Computed values

| compound | space group | case | experiment | method | volume per atom [Å^3/atom] |
|---|---|---|---|---|---|
| WC-type TeZr | - | - | volume 23.68 Å³/atom (diffraction) | LAK | 25.2 |
| Li2Ga2S3Se | C2 | - | - | PET-OMat-S+D3(BJ) (machine-learned potential) | 20.2 |
| rhombohedral Cd₃HgS₃Te | R3m, rhombohedral | - | - | PET-OMAD-S (machine-learned potential) | 27.0 |
| CaLaGaSi | Amm2 | - | - | r2SCAN | 26.0 |
| rhombohedral Br₂Sr₂Te | R3̄m, rhombohedral | uniaxial [0001] strain of +2.25% | - | rev-vdW-DF2 | 37.7 |
| rhombohedral C₄Ti₇V | R3m, rhombohedral | - | - | r2SCAN | 13.0 |
| CY₂ electride | R3̄m, rhombohedral | - | volume 22.71 Å³/atom (diffraction) | PET-OMAD-S (machine-learned potential) | 22.2 |
| orthorhombic AgPd₅Ta₄ | Cmmm, orthorhombic | - | - | r2SCAN | 16.1 |
| trigonal AlInP₂ | P3m1, trigonal | biaxially strained by -1.5% in the (0001) plane | - | PBEsol+D3(BJ) | 22.1 |
| 4H-SZn | - | uniaxial [0001] strain of -0.8% | unstrained SZn (4-layer polytype, P63mc): volume 19.81 Å³/atom (diffraction) | Stillinger-Weber (force field) | 19.7 |
| 1T-SiTe₂ | - | uniaxial [112̄0] strain of -1% | - | optB88-vdW | 29.3 |
| trigonal Co₅IrNi₃ | P31m, trigonal | - | - | PBEsol | 10.9 |